Simulation summary

Crystal, Theory, Volume [Å³/atom], expt.
C15 ScNi₂, DFT (PBEsol), 13.2, volume = 13.72 Å³/atom (diffraction)